Calculated properties

Ni<sub>8</sub>Co<sub>2</sub>MnFe (P-31m, no. 162) by PBEsol => longitudinal speed of sound in a polycrystal 6.196 km/s, transverse speed of sound in a polycrystal 3.344 km/s, elastic Debye temperature 506.3 K
FeCu2Al4 (I4/mmm), Co substituting for Cu, 25% Co by r2SCAN+rVV10 => density of states within about 0.4 eV of the Fermi level 0.312 states/eV per atom, spin polarisation near the Fermi level -20.11 %, net spin moment of the cell 4.139 μB, largest spin moment on one atom 1.743 μB
ZnMo<sub>2</sub> (P-3m1, no. 164), (10-10) surface, 11.5 Å film by r²SCAN => surface energy 3.15 J/m2
YCoGe2 (Cmcm) by r²SCAN => lattice constant a 4.138 Å, lattice constant b 16.45 Å, lattice constant c 4.116 Å, density 6.947 g/cm³, mean distance to the nearest neighbour 2.478 Å, shortest distance between two atoms 2.238 Å
Nb<sub>10</sub>Si<sub>7</sub> (P-31m, no. 162), substitutional Zn impurity at the Si site (6-fold site), 1 in 14 by r2SCAN+SOC => substitution energy 1.39 eV
Sn<sub>2</sub>InSe<sub>4</sub> (I-42d, no. 122) by PET-MAD-S 1.6 (machine-learned potential) (remark: without LO-TO splitting) => highest zone-center phonon 205 cm-1
Ta<sub>2</sub>ZnN<sub>4</sub> (I4<sub>1</sub>/amd, no. 141), substitutional Cu impurity at the Zn site, 1 in 4 by PBEsol => calculated gap between filled and empty levels 0.000 eV
pyrite-type PbO2 (Pa-3) by MACE-MPA-0 (machine-learned potential) => volume 13.6 Å³/atom [measured: PbO2 (P42/mnm): volume 13.88 Å³/atom (diffraction)]
Sn<sub>6</sub>Co<sub>4</sub>Y (I-42m, no. 121) by r²SCAN => elastic constant C33 215.7 GPa, elastic constant C44 61.36 GPa, Poisson's ratio (Hill average) 0.286, longitudinal speed of sound in a polycrystal 4.735 km/s, transverse speed of sound in a polycrystal 2.594 km/s, elastic Debye temperature 323.9 K
Mn<sub>2</sub>MoB<sub>4</sub> (Immm, no. 71), (100) surface, 7.5 Å film by BEEF-vdW => density of states within about 0.2 eV of the Fermi level 0.451 states/eV per atom, spin polarisation near the Fermi level -11.43 %, largest spin moment on one atom 2.668 μB
Ca3Mg7Ag4 (C2/m), Pb substituting for Mg (site 4 of 4), 1 in 21 by HISS => density of states within about 0.4 eV of the Fermi level 0.423 states/eV per atom
Au<sub>2</sub>NiSb<sub>6</sub> (P-31m, no. 162) by HSE06 (remark: doubtful: it includes the strain energy of another functional's geometry) => formation energy -0.04 eV/atom
CdTlNaTe<sub>2</sub> (C2/m, no. 12) by SOGGA => calculated widest gap near the Fermi level 1.100 eV, calculated gap between filled and empty levels 1.100 eV
Sn<sub>5</sub>S<sub>8</sub>Se<sub>2</sub> (C2/m, no. 12), nanosheet, 1 layer by HSE06+D3(BJ) => calculated band gap 1.77 eV [measured: bulk SnS1.6Se0.4 (alloy, P-3m1): optical gap 1.9 eV (300 K, piezoreflectance)]
thortveitite-type Sc2Ge2O7 (C2/m), Ag substituting for Ge, 1 in 6 by r²SCAN => net spin moment of the cell 1 μB, largest spin moment on one atom 0.592 μB
Cd<sub>3</sub>PCl<sub>3</sub> (Pm, no. 6), substitutional Zn impurity at the Cd site (site 2 of 3), 1 in 12 by HSE06 => calculated widest gap near the Fermi level 2.045 eV, calculated gap between filled and empty levels 2.045 eV [measured: undoped Cd3PCl3 (phase not stated): optical gap 2.7 eV (UV-visible absorption)]
TiW<sub>2</sub>SiC<sub>4</sub> (P3m1, no. 156), substitutional Ge impurity at the C site (next to 4 W), 1 in 16 by r²SCAN (remark: doubtful: the average over energy may be far from the value at the Fermi level itself, and can even change the other way) => density of states within about 0.4 eV of the Fermi level 0.438 states/eV per atom
rock salt stannous telluride (Fm-3m, no. 225), substitutional Co impurity at the Sn site, 1 in 16 by LC-ωPBE => net spin moment of the cell 3 μB, largest spin moment on one atom 2.583 μB
Ru<sub>2</sub>WSi (P4/mmm, no. 123), (110) surface, 8.1 Å film by r²SCAN => density of states within about 0.2 eV of the Fermi level 0.685 states/eV per atom
Zr<sub>8</sub>C<sub>4</sub>O<sub>3</sub> (C2/m, no. 12) by PBEsol => density of states within about 0.4 eV of the Fermi level 0.344 states/eV per atom
Tl<sub>4</sub>K<sub>8</sub>Rb<sub>4</sub>SeCl<sub>15</sub> (Cm, no. 8) by TASK => largest spin moment on one atom 0.461 μB
AgIn3Sb2Te2 (P-4m2) by HSE06 => calculated widest gap near the Fermi level 0.403 eV, calculated gap between filled and empty levels 0.403 eV
TiVO4 (Pmc21), (110) surface, 10.4 Å film by PBEsol => work function 5.12 eV
Mo4Te5S3 (Cm) by SG4 (remark: doubtful) => electron effective mass 0.74 m_e
CuAg<sub>5</sub> (P-3m1, no. 164), (11-20) surface, 8.5 Å film by HSE12s (remark: doubtful: it includes the strain energy of another functional's geometry) => surface energy 0.85 J/m2
InSnSe3, sheet by r²SCAN => lattice constant a 6.824 Å, height between the outermost atoms 3.602 Å
CsRb2Ag3P2 (R-3m) by r²SCAN (remark: doubtful) => hole mass (harmonic mean over directions) 0.733 m_e
HfCu<sub>2</sub>BaSe<sub>4</sub> (I222, no. 23), (001) surface, 12.7 Å film by HISS (remark: doubtful: it includes the strain energy of another functional's geometry) => surface energy 0.19 J/m2
Ti<sub>2</sub>HfGeO<sub>8</sub> (Immm, no. 71), (001) surface, 9.8 Å film by LDA+U => electron affinity 5.40 eV
Ti<sub>2</sub>ZrHf<sub>2</sub>S<sub>10</sub> (P3m1, no. 156), substitutional In impurity at the Ti site (site 1 of 2), 1 in 6 by r2SCAN+rVV10 => substitution energy 3.59 eV
Ga<sub>2</sub>YSb (P4/mmm, no. 123), substitutional Bi impurity at the Sb site, 1 in 8 by r²SCAN => density of states within about 0.4 eV of the Fermi level 0.342 states/eV per atom
AISe (R-3m, no. 166), substitutional Cd impurity at the Ag site, 1 in 7 by HSE06 => calculated gap between filled and empty levels 0.000 eV